| Formula | Space group | System | Functional | Remark | Computed band gap [eV] | measured |
|---|---|---|---|---|---|---|
| Zn2Cd2S2SeTe | C2 | - | PBE0 | - | 2.7 | - |
| C₄H₄N₂O₃ | P1̄, triclinic | P = 1.5 GPa | PBEsol+D3(BJ) | - | 2.6 | - |
| LiCN | Pnma, orthorhombic | shear strain of +2.4% between the [001] and [010] directions | DFT-PBEsol | - | 5.5 | - |
| Mo₃Pt₅ | Cmmm, orthorhombic | - | hybrid DFT (HSE06) | - | 0.0 | - |
| Rb2TaNbO6 | Imm2 | +3.38% shear strain between [010] and [100] | WC | - | 2.3 | - |
| MnFeCo2Ni4 | Pmm2 | on the lattice of MnFePd2Ni4 | DFT-PBEsol | - | 0.0 | - |
| Se | C222₁, orthorhombic | uniaxial strain ε = +1% along [100] | r2SCAN+D3(BJ) | doubtful: it relaxed to a cell whose proportions differ from the given one's by over 8% | 1.5 | unstrained Se (trigonal): band gap = 1.8 eV (300 K, direct) |
| Y2IrPd3 | R-3m | - | hybrid DFT (HSE06) | - | 0.0 | - |
| CsKNb₂O₆ | Amm2, orthorhombic | - | MS0 | - | 3.6 | - |
| Cd₃Zn₄S₅Se₂ | R3m, rhombohedral | - | DFT (r2SCAN) | - | 1.1 | - |
| MgMnCu₄Cd₂ | P4/mmm, tetragonal | - | PBEsol+DMFT | - | 0.0 | - |
| ScHOSe | Cmc2₁, orthorhombic | - | rev-vdW-DF2 | - | 2.0 | - |
| InIrLi2 | I4/mmm | - | LAK | - | 0.0 | - |
| PbHfO₃ | R3̄, rhombohedral | - | GW (G0W0@r2SCAN) | - | 4.3 | PbHfO3 (perovskite, Pbam): band gap = 3.4 eV (optical measurement) |
| Ti2Ag | I4/mmm | +1.5% uniaxial strain along [100], other dimensions held | DFT-PBEsol | - | 0.0 | - |
| CsAuO | Cmcm | - | r2SCANh | - | 2.5 | - |
| Sr₃NiN₂O | P4/mmm, tetragonal | - | DFT (r2SCAN) | not the ground state | 0.5 | - |
| C₁₄H₁₀Cl₄FeO₂S₇ | P1̄, triclinic | - | rVV10 | - | 0.3 | - |
| Pb2SeTe | - | sheet, on the lattice of Sn2SeTe | sX-LDA | - | 0.9 | - |
| Hg₂Cd₃S₄Te | R3m, rhombohedral | under biaxial strain of +2.25% in the (101̄0) plane, other dimensions fixed | hybrid DFT (HSE06) | - | 0.0 | - |
| C₂HgN₂Se₂ | C2/m, monoclinic | - | HSE06+D3 | - | 2.9 | - |
| Sn₃PtS₇Te | R3m, rhombohedral | - | WC | - | 0.4 | - |
| CdPb₃Zn₂O₆ | Cmm2, orthorhombic | - | r2SCAN+rVV10 | - | 1.0 | - |
| MnBr2 | C2/m | - | r2SCAN+rVV10 | - | 2.8 | MnBr2 (P-3m1): band gap = 5.1 eV (film, 2 layers, 1.7 K, scanning tunnelling spectroscopy) |
| Ga₆Al₂P₅Sb₃ | R3m, rhombohedral | - | DFT (r2SCAN) | - | 0.0 | - |
| PdTe₆Br₂ | P1̄, triclinic | - | DFT (LDA) | - | 0.0 | - |
| Ag₂GeSTe₂ | Cmc2₁, orthorhombic | uniaxial strain ε = +0.8% along [100] | hybrid DFT (HSE06) | - | 0.7 | - |
| Cs₂AuRhCl₆ | Fm3̄m, cubic | - | DFT-PBEsol | - | 0.0 | - |
| Cs2TeCl2Br4 | I4/mmm | - | LC-ωPBE | - | 7.1 | - |
| Ca₆Cd₂N | Fm3̄m, cubic | -0.5% equibiaxial strain in (111) | hybrid DFT (HSE06) | - | 0.0 | - |
| ZnCd2Sn3O6 | P4mm | at 2 GPa | PBE0 | - | 1.7 | - |
| AsSe | Cmc2₁, orthorhombic | P = 4.5 GPa | HSE12s | - | 0.0 | AsSe (amorphous) at ambient pressure: optical gap = 2.0 eV (approximate) |